Computed values

When GeV4Se8 in I-4m2 is calculated with DFT-r2SCAN, the volume is 22 Å³/atom.
We ran DFT-r2SCAN on monoclinic Ge1 Nb2 O6 in Cc and found that its volume is 13 Å³/atom.
When a chemically disordered alloy of BixSc1−xFeO3 (x = 0.75) in R3c is calculated with r²SCAN+U, the volume is 12 Å³/atom.
We ran r²SCAN+rVV10 on a chemically disordered alloy of MoxW1−xS2 (x = 0.359) in R3m and found that its volume is 18 Å³/atom.
When monoclinic S3 Ti1 in P21/m is calculated with r²SCAN+rVV10, the volume is 19 Å³/atom. Measurements on it find a volume of 18.12 Å³/atom (293 K, diffraction).
When a random alloy of Sr0.25Ba0.75Bi2Ta2O9 in I4/mmm is calculated with DFT-r2SCAN (remark: The cell didn't keep the structure that is given, since the atoms of one kind of site moved 0.51 Å together, so its values are those of a distorted form), the volume is 14 Å³/atom.
We ran DFT-r2SCAN on a random alloy of CaLu1.75Al0.25O4 in Pnma and found that its volume is 13 Å³/atom.
We ran r²SCAN+rVV10 on a chemically disordered alloy of TixZr1−xS2 (x = 0.641) in P-3m1 and found that its volume is 21 Å³/atom.
When a chemically disordered alloy of ScxY1−xSi (x = 0.233) in Cmcm is calculated with DFT-r2SCAN, the volume is 21 Å³/atom.
When NaCl-type YbS is calculated with DFT-r2SCAN, the volume is 21 Å³/atom. As measured, it has a volume of 22.87 Å³/atom (diffraction).
We ran DFT-r2SCAN on Sc5As4Se in Immm and found that its volume is 20 Å³/atom.
When a chemically disordered alloy of MgxPd1−xF2 (x = 0.25) in P42/mnm is calculated with DFT-r2SCAN, the volume is 13 Å³/atom.